DFT results

Q: What does SOGGA give for Ru2CoAl4 [R-3m, No. 166]?
A: The density of states N(E) averaged over approximately E_F ± 0.2 eV is 0.508 states/eV per atom.

Q: What does r2SCAN give for MnAl (manganese aluminum) [Pm-3m, No. 221] ((110) biaxial strain, ε = -1.6%)?
A: The density of states N(E) averaged over approximately E_F ± 0.2 eV is 0.523 states/eV per atom, the mean carrier speed at the Fermi energy is 5.449 10⁵ m/s, the spin polarization near E_F is -38.44 %, the max. atomic spin moment m_s is 3.306 μB and the direction-averaged in-plane stress σ_ip (positive for tension) is -3.737 GPa.
Experiment gives unstrained MnAl (τ, P4/mmm) an ordered moment of 1.94 μB (for Mn).

Q: What does LDA give for TaMoW8 [P-1, No. 2]?
A: The density of states N(E) averaged over approximately E_F ± 0.2 eV is 0.414 states/eV per atom.

Task: estimate the r2SCAN result for Zr2CoIr3In2 [C222, No. 21] ((010) biaxial strain, ε = +1%).
Answer: density of states N(E) averaged over approximately E_F ± 0.2 eV 0.313 states/eV per atom, total energy per atom referenced to zero strain 2.681 meV atom⁻¹ and direction-averaged in-plane stress σ_ip (positive for tension) 2.358 GPa

Task: estimate the optB86b-vdW result for Ga2O [P63mc].
Answer: density of states N(E) averaged over approximately E_F ± 0.2 eV 0.130 states/eV per atom

Task: estimate the PBEsol result for VFeCoGe [F-43m] (on the lattice of VFeCoSi).
Answer: density of states N(E) averaged over approximately E_F ± 0.2 eV 0.538 states/eV per atom, mean carrier speed at the Fermi energy 1.954 10⁵ m/s, spin polarization near E_F 82.88 % and max. atomic spin moment m_s 1.037 μB

Q: What does HSE06 give for CuAg2SnTe4 [I-42m]?
A: The density of states N(E) averaged over approximately E_F ± 0.2 eV is 0.435 states/eV per atom.

Task: estimate the PBEsol+SOC result for Ni6AgSb [P-6m2] (on the lattice of Ni6InSb).
Answer: density of states N(E) averaged over approximately E_F ± 0.2 eV 1.368 states/eV per atom, max. atomic spin moment m_s 0.176 μB and maximum absolute local orbital moment 0.017 μB

Q: What does WC give for Cu2GaGe3 [P-4m2]?
A: The density of states N(E) averaged over approximately E_F ± 0.2 eV is 0.274 states/eV per atom.

Task: estimate the r2SCAN result for CaLaPt4 [F-43m, No. 216].
Answer: density of states N(E) averaged over approximately E_F ± 0.2 eV 0.711 states/eV per atom, ħω_p (directional average) 4.564 eV and orientation-averaged ρλ product 11.58 10⁻¹⁶ Ω m²

Q: What does r2SCAN give for MnCo3 [R-3m]?
A: The density of states N(E) averaged over approximately E_F ± 0.2 eV is 0.595 states/eV per atom, the mean carrier speed at the Fermi energy is 3.853 10⁵ m/s, the spin polarization near E_F is -50.81 % and the max. atomic spin moment m_s is 3.551 μB.
In experiments on Co0.75Mn0.25 (alloy, Fm-3m), the ordered moment is 0.6 μB (for Co, average moment).

Q: What does HSE03+SOC give for CaLaNi2As2 [P-3m1, No. 164]?
A: The density of states N(E) averaged over approximately E_F ± 0.2 eV is 0.243 states/eV per atom.

Q: What does vdW-DF3-opt1 give for Zn2YSnN [P4/mmm, No. 123] (in the unit cell of Mg2YSnN)?
A: The density of states N(E) averaged over approximately E_F ± 0.2 eV is 0.186 states/eV per atom.

Task: estimate the AM05 result for Sc3Au2Sn3 [P-62m] (on the lattice of Sc3Ir2Sn3).
Answer: density of states N(E) averaged over approximately E_F ± 0.2 eV 0.518 states/eV per atom

Task: estimate the r2SCAN+rVV10 result for FeGeO3 (iron metagermanate) [Pmma, No. 51] (in the unit cell of CuGeO3) (remark: doubtful: two programs disagree under rVV10).
Answer: density of states N(E) averaged over approximately E_F ± 0.2 eV 0.116 states/eV per atom

Q: What does MVS give for CdCN2 (cadmium cyanamide) [R-3m, No. 166]?
A: The density of states N(E) averaged over approximately E_F ± 0.2 eV is 0.126 states/eV per atom.